InSb in P4₂/mnm
functional: PET-OMAD-S (machine-learned potential)
average volume per atom: 36.6 A^3/atom
measured: InSb (F-43m): volume 34.12 Å³/atom (diffraction)

Ba4Au3 in R-3m
functional: PBEsol
elastic tensor component C33: 41.00 GPa
elastic tensor component C44: 14.41 GPa
isotropic Poisson ratio (VRH): 0.319
polycrystalline P-wave velocity: 2.387 km/s
transverse acoustic velocity vT in polycrystalline form: 1.230 km/s
Debye temperature (elastic): 126.2 K

Ta₂TiSi₂ in P4/mbm, Ge incorporated on the Si sublattice (Ge_{Si}), 1 in 12
functional: HSE06
ΔE_sub: 0.66 eV

PbCdBr2I2 in C2/m, sheet, 1 layer
functional: rVV10
calculated VBM–CBM gap: 2.43 eV

InGaAlP3 in P21
functional: evGW@r2SCAN
calculated largest gap near EF: 2.276 eV
calculated HOMO-LUMO energy gap ΔEHL: 2.276 eV

TiAgAl2 in P4mm, neutral Al vacancy (next to 4 Ag and 8 Al), 32-atom cell, from the pure elements
functional: SG4
remark: doubtful: it includes the strain energy of another functional's geometry
formation energy E_f: 0.54 eV

UOs2Si2 in Fmmm
functional: PBEsol
length of lattice vector a: 5.809 angstrom
b lattice parameter: 5.822 angstrom
unit-cell parameter c: 9.527 angstrom

Ta2MoSi2C5 in P3m1, neutral C-on-Mo antisite, 40-atom cell
functional: PBEsol
electronic density of states near the Fermi level (within about 0.4 eV): 0.374 states/eV per atom